First-principles data

Compound	Symmetry	Case	Functional	Remark	Result	experiment
HfTaB₂C	No. 166	-	r2SCAN meta-GGA	-	V/N 10.3 Å³ per atom	-
La₉C₅₆	No. 12	-	a learned potential, on slabs that it relaxed and DFT didn't	-	area-weighted surface energy of the Wulff shape (MLIP-relaxed slabs, no DFT relaxation) 0.88 J/m2; Wulff area fraction of the main facet family from slabs relaxed with a machine-learning potential but not with DFT 66 %; flatness of the Wulff construction from slabs optimized with a machine-learned interatomic potential and not with DFT 5.57; elongation of the equilibrium crystal shape from slabs relaxed with a machine-learned potential rather than DFT 1.03; Wulff particle sphericity Ψ (surface slabs relaxed by a machine-learning force field, not DFT) 0.59	-
CaWO₄	No. 13	-	r2SCAN meta-GGA	-	V/N 12.7 Å³ per atom	CaWO4 (I41/a): volume = 13.04 Å³/atom (298 K, diffraction)
BiIn₂O₃F₃	No. 57	-	G0W0 with spin-orbit coupling	-	calculated VBM–CBM gap 4.12 eV	-
Ca(SCN)₂	No. 15	-	G0W0 from r²SCAN	-	calculated Eg^G₀W₀ 6.03 eV	-
Ti₃SnC	No. 63	(0 1 0) facet	r2SCAN meta-GGA	-	r²SCAN adsorption energy of F -2.30 eV	-
AgSbO3	Fd-3m	-	r2SCAN meta-GGA	-	ρ_calc 6.81 g cm⁻³; energy relative to the most stable decomposition products -55 meV per atom	-
Mg₃Se₂S	No. 164	-	DD-r²SCANH with spin-orbit coupling	-	excess of the smallest direct bandgap over the fundamental bandgap at the DD-r2SCANH level 0.98 eV	-
Zn₄(NH₂)(OH)₂F₅	No. 6	-	derived from HSE06, and from the study of self-trapping (r²SCAN+rVV10, with the carrier's self-interaction removed), with any spin-orbit correction	-	calculated energy gap, corrected for any spin-orbit coupling, minus the depth of the self-trapped hole (STH) state measured from the VBM 2.76 eV	-
Ag4Nb5MoO15F5	P1	-	HSE06 hybrid DFT	-	calculated minimum direct energy gap 2.72 eV; calculated E_gap with SO coupling 2.63 eV	-
Cu₄Sn₃Sb	No. 194	-	r²SCAN+rVV10	-	shear modulus G 39 GPa; E-modulus 103 GPa	-
HfPd2	I4/mmm	-	r2SCAN meta-GGA	-	compression modulus 172 GPa	-
chalcopyrite MgSnP₂	-	(2 1 1) facet	r2SCAN meta-GGA	-	specific surface energy 0.88 J/m2	-
Hg2NbVO6	P1	-	optB88-vdW	-	ρ_calc 7.25 g cm⁻³; energy relative to the most stable decomposition products 40 meV per atom	-
LiCuZnSnS₄	No. 82	(1 0 3) facet	r²SCAN+rVV10	-	specific surface energy 0.74 J/m2	-
LaAgO₃	No. 62	-	r2SCAN meta-GGA	-	shear modulus G 40 GPa; E-modulus 107 GPa	-
Ni₃SnGe₂	No. 71	-	r2SCAN meta-GGA	-	V/N 14.8 Å³ per atom	-
ordered Sr₀.₇₅Ca₀.₂₅O₂	No. 140	start: r²SCAN	GW (G0W0 from r²SCAN)	-	calculated VBM–CBM gap 6.14 eV	-
AuCu3-type LaPd₃	-	-	r2SCAN meta-GGA	-	net spin moment 0.00 μB/atom	-
NbPtAl	No. 216	neutral Pt vacancy (V_Pt), Pt-rich	r2SCAN meta-GGA	-	E_f 5.12 eV	-
CaYScO₄	No. 62	-	r2SCAN meta-GGA	-	V/N 12.5 Å³ per atom	-
Ti₂V₅W₅Cd₆	No. 25	-	r2SCAN meta-GGA	-	V/N 17.2 Å³ per atom	-
Li₂CaMg₂GeTe₂	No. 166	neutral Te vacancy (V_Te), Te-rich	r²SCAN+rVV10	-	E_f 4.33 eV	-
Ca₄P₂I	No. 166	-	r²SCAN+rVV10	-	shear modulus G 12 GPa; E-modulus 31 GPa	-
Ru(N₂)₂(CN)₂	No. 42	-	HSE06 hybrid DFT	-	calculated minimum direct energy gap 3.41 eV; calculated E_gap with SO coupling 3.40 eV	-
Li₂PtAl₂	No. 139	-	r2SCAN meta-GGA	-	ρ_calc 5.69 g cm⁻³; energy relative to the most stable decomposition products 243 meV per atom; E_coh per atom 3.70 eV per atom; density of states at the Fermi level 0.32 per eV per atom	-
Cu3Ti2Ta2O12	Pn-3	(211) surface	r²SCAN+U	may be polar	specific surface energy 1.49 J/m2	-
GaAsO₄	No. 63	-	G0W0 with spin-orbit coupling	-	calculated VBM–CBM gap 4.95 eV	-
Au8GeAs15	P1	-	r2SCAN meta-GGA	-	ρ_calc 8.49 g cm⁻³; energy relative to the most stable decomposition products 44 meV per atom; E_coh per atom 3.10 eV per atom; density of states at the Fermi level 0.26 per eV per atom	-
Cu₂Al	No. 139	(1 1 0) facet	r2SCAN meta-GGA	-	workfunction 4.76 eV	-
Lu₄Te₅	No. 87	face: (0 0 1)	r2SCAN meta-GGA	-	weighted surface energy γ̄ (Wulff shape) 0.41 J/m2; area fraction of the dominant facet family in the Wulff shape 62 %; Wulff shape flatness 1.23; particle elongation (Gibbs–Wulff construction) 1; sphericity of the Wulff shape 0.80; formation energy E_f of 5 nm NPs -1.333 eV per atom	-
CaCdGe₂N₄	No. 82	-	r²SCAN+rVV10	-	compression modulus 137 GPa	-